Simulation summary

crystal; space group; system; expt.; functional; remark; result
HfAlB4; Pmmm; -; -; RPBE; doubtful: it includes the strain energy of another functional's geometry; heat of formation -0.45 eV atom⁻¹
cubic perovskite CaSnO3; Pm-3m; -; -; GW (G0W0 from PBE); -; computed minimum direct band gap 3.862 eV
CuPt-ordered InAs0.5Sb0.5; -; (10-10) biaxial strain, ε = -1%; -; CHGNet 0.3.0 (machine-learned potential); -; "E_strain 0.099 meV/atom; avg. in-plane stress (+ = tension) -0.033 GPa"
BiS2; C2/m; -0.8% uniaxial strain along [100]; -; PBEsol; -; "longest S–neighbour distance in the first coordination sphere 2.814 Å; avg. transverse strain εT 0.295 %"
La2CH2; I-4m2; at 8 GPa; -; r2SCAN; -; ΔV/V0 -20.02 %
NiCoFe; I4mm; -; -; PBE; -; "total DOS at the Fermi energy 1.255 states/eV per atom; average band velocity magnitude at EF 2.408 10⁵ m/s; spin polarization near the Fermi level -74.33 %; largest local magnetic moment (spin contribution) 2.610 μ_B"
Al4Ba; I4/mmm; at p = 4 GPa; -; PET-MAD-S 1.6 (machine-learned potential); -; volume 22.1 Å^3/atom
GeSi2; P3m1; -; -; PBE; -; "C33 171.9 GPa; C44 52.65 GPa"
ZrSiC2; P6_3mc; -; -; PBEsol; -; computed VBM–CBM gap 0.78 eV
AgHgPd2; C2/m; (010) biaxial strain, ε = +2%; -; PBE; -; "longest Ag–neighbour distance in the first coordination sphere 2.958 Å; strain along the (010) plane normal -2.078 %"
Ti2HfZrO8; P-1; (001) biaxial strain, ε = -2%; -; PBE; -; me* 0.96 m_e
GaAg6Sb; Pmm2; -2.25% uniaxial deformation along [100]; -; r2SCAN; -; "lattice constant a 4.621 Å; b-axis length 6.160 Å; length of lattice vector c 5.103 Å; mass per unit volume 9.586 g/cc; average nearest-neighbor distance ⟨dNN⟩ 2.872 Å; d_min(Ag–first shell) 2.835 Å"
Ba2SrTi3O9; P3m1; -; -; r2SCAN; -; me* 1.38 m_e
trigonal Se; -; (0001) biaxial strain, ε = +2.4%; unstrained Se (P3221): smallest direct gap = 1.95 eV (at an unstated temperature); r2SCAN+D3(BJ); -; computed minimum direct band gap 1.466 eV
LiWO2; R-3m; -; -; PBEsol; -; total DOS at the Fermi energy 0.191 states/eV per atom
C54 TiSi2; -; +2% uniaxial deformation along [010]; -; PET-OMat-S (machine-learned potential); -; "E_strain 4.004 meV/atom; uniaxial stress σ (positive in tension) 4.505 GPa"
BaZrO2Cl2; P4mm; at 4 GPa; -; PBE; -; me* 0.71 m_e
ordered WSe1.5Te0.5; Imm2; -; -; PBE+D3(BJ); doubtful; hole effective mass (harmonic mean over directions) 0.975 m_e
ordered Hf0.5Ti0.5Si2; P2/c; -; -; PBE; -; volume 15.2 Å^3/atom
ordered HfS1.75Se0.25; P3m1; (0001) biaxial strain, ε = -1.5%; -; PBE+D3(BJ); -; "E_strain 5.196 meV/atom; avg. in-plane stress (+ = tension) -2.586 GPa"
cuprite Cu2O; -; shear strain of +4.5% between the [001] and [110] directions; -; PET-OMat-S (machine-learned potential); -; "E_strain -0.661 meV/atom; shear stress τ -0.499 GPa"
AlScO3; R3c; (0001) biaxial strain, ε = -0.8%; -; rigid-ion Morse (force field); -; "E_strain 1.990 meV/atom; avg. in-plane stress (+ = tension) -3.991 GPa"
CuAu-I ordered In0.5Ga0.5As; -; -; -; rSCAN; -; heat of formation -0.40 eV atom⁻¹
SnHfPb2O6; P4/m; (001) biaxial strain, ε = -0.75%; -; PBEsol; -; volume 13.5 Å^3/atom